DFT results

| Compound | Symmetry | System | Functional | Result | experiment |
|---|---|---|---|---|---|
| Y3InSe6 | R3, #146 | - | phonons at Γ and the response to a field (r²SCAN) | static permittivity, as AMSET was given it 18.5; polar phonon's effective energy 26 meV | - |
| LiZn2GaS4 | I-42m, #121 | - | strained cells' stresses (r²SCAN) | longitudinal modulus, as AMSET was given it 106 GPa | - |
| chalcopyrite ZnSnP2 | I-42d, #122 | temperature: 300 | Boltzmann equation in PBEsol | mean lattice thermal conductivity at 300 K by the Boltzmann equation in PBEsol 39.02 W/(m K); lattice thermal conductivity in its worst direction at 300 K by the Boltzmann equation in PBEsol 38.56 W/(m K); ratio of the best direction's lattice thermal conductivity to the worst's at 300 K by the Boltzmann equation in PBEsol 1.04; mean width of the phonons, as a share of their frequency, at 300 K by the Boltzmann equation in PBEsol 0.36 %; share of the lattice thermal conductivity that is tunnelling between modes at 300 K by the Boltzmann equation in PBEsol 0.40 % | thermal conductivity 4.2 W/(m K) (polycrystal, 300 K, flash thermal diffusivity) |
| RhBe2 | Fddd, #70 | - | phonons alone in r²SCAN, at 300 K | mean free path of electrons at 300 K in r2SCAN, with any correction for spin-orbit coupling 5.7 nm; phonon-limited resistivity at 300 K 18.25 μΩ cm | - |
| Sr2Rh3Ga | R-3m, #166 | wavelength: 1000, thickness: 10 | r²SCAN, from the optical spectrum | plasma energy of the free electrons 3.87 eV | - |
| ordered Mg0.5Hg0.5Te | I-42d, #122 | - | r²SCAN | electronic permittivity by r2SCAN 7.62 | - |
| Sc5GeS5(010) slab | C2/m, #12 | - | r²SCAN+rVV10 | surface energy 0.78 J/m2 | - |
| SrSn2O5 | Pbam, #55 | - | r²SCAN | calculated band gap 2.81 eV | - |